We ran r²SCAN on CsLiZrSe3 (No. 63) (spin-unpolarized) and found that its D_calc is 4.68 g/cm³ and its cohesive energy of the solid is 4.18 eV atom⁻¹. We ran r²SCAN on Au4I3Cl (Cmm2) and found that its ε_elec from r2SCAN is 6.11. We ran GGA-PBE on K2BaWO5 (No. 85) and found that its volume is 17.5 Å³/atom. We ran r²SCAN+U on AgFePt2O6 (No. 65) and found that its largest site-resolved magnetic moment is 3.55 μ_B, its volume magnetization μ_0M is 0.30 T and its energy of the lowest non-ferromagnetic order relative to the ferromagnetic state is 16 meV per magnetic atom. We ran r²SCAN on PbBiO2F (No. 12) and found that its net magnetization is 0.00 Bohr magnetons per atom. We ran r²SCAN on the (221) surface plane of La3Al (No. 221) and found that its γ_surf is 0.86 J m-2. We ran GGA-PBE on Sb4Si3O12 (P-43m) and found that its D_calc is 2.61 g/cm³, its ΔE vs. competing phases is 104 meV atom⁻¹ and its cohesive energy of the solid is 5.15 eV atom⁻¹. We ran r²SCAN on CaAl2O4 (C2/c) and found that its volume is 10.8 Å³/atom. When CaAl2O4 (P21/c) is measured, the volume is 12.76 Å³/atom (diffraction). We ran HSE06 on LiTaOCl4 (C2/c) and found that its theoretical E_g^dir is 4.16 eV. When Sillén-type BaBiO2Br (Cmcm) is calculated with r²SCANh, the net magnetization is 0.00 Bohr magnetons per atom. We ran r²SCAN+U+rVV10 on LuCrF5 (No. 2) and found that its volume is 15.3 Å³/atom. We ran GGA-PBE on Cu4O3 (No. 141) and found that its D_calc is 5.80 g/cm³, its ΔE vs. competing phases is 6 meV atom⁻¹, its cohesive energy of the solid is 3.84 eV atom⁻¹ and its Fermi-level density of states is 0.28 per eV per atom. In the lab, it shows a density of 6.04 g/cm³ (paramelaconite, tetragonal). We ran HSE06 on RbKO (No. 216) and found that its theoretical band gap is 2.81 eV. We ran r²SCAN+rVV10 on PbPtBr6 (No. 148) and found that its D_calc is 6.20 g/cm³, its ΔE vs. competing phases is 70 meV atom⁻¹ and its cohesive energy of the solid is 2.82 eV atom⁻¹. We ran HSE06 on LuInSe2 (No. 166) and found that its E_form is -1.40 eV atom⁻¹. When Ti3PbH3 (No. 223) is calculated with r²SCAN, the D_calc is 7.41 g/cm³, the ΔE vs. competing phases is -16 meV atom⁻¹, the cohesive energy of the solid is 3.83 eV atom⁻¹ and the Fermi-level density of states is 0.60 per eV per atom.